{"compound": "SnPd2Dy", "space_group": "P6_3/mmc, hexagonal", "experiment": "SnPd2Dy (Fm-3m): volume = 18.97 Å³/atom (diffraction)", "method": "r²SCAN", "volume [Å³/atom]": 20}